Computed values

According to DFT (PBE), MnCo2Ge2 (space group I4/mmm) has an atomic volume of 14.4 Å3/atom.

According to DFT (r2SCAN), Sr2Cu2O5 (space group Pbam) has an atomic volume of 12.3 Å3/atom.

At the DFT (r2SCAN) level, Ba3Tb2O5Cl2 (space group I4/mmm) shows an atomic volume of 20.5 Å3/atom.

At the DFT (r2SCAN) level, ScNbO4 (scandium orthoniobate) (space group I4_1/a) (non-spin-polarized) shows an atomic volume of 10.9 Å3/atom.

According to DFT (PBE), Ho3Ru7B2 (space group R-3m) has an atomic volume of 15.5 Å3/atom.

According to r2SCAN+D4, P5N5Cl10 (space group P1) has an atomic volume of 22.9 Å3/atom. In the lab, P5N5Cl10 (Pnma) shows a volume of 23.65 Å³/atom (diffraction).

According to r2SCAN+rVV10, CsHBrCl (space group Ima2) has an atomic volume of 31.4 Å3/atom.

At the DFT (r2SCAN) level, Li6SiS4I2 (space group P2_1) shows an atomic volume of 21.7 Å3/atom.

According to DFT (r2SCAN), LiYTe2 (space group R-3m) has an atomic volume of 29.0 Å3/atom.

At the hybrid DFT (HSE06) level, SrCuF5 (space group C2/c) shows an atomic volume of 15.4 Å3/atom.

According to r2SCAN+rVV10, Cs3CdBr5 (space group I4/mcm) has an atomic volume of 39.0 Å3/atom. Experiment gives it a volume of 40.29 Å³/atom (diffraction).

At the r2SCAN+rVV10 level, LiMnAs (space group Pnma) shows an atomic volume of 16.9 Å3/atom. Experimentally, LiMnAs (P4/nmm) has a volume of 18.72 Å³/atom (diffraction).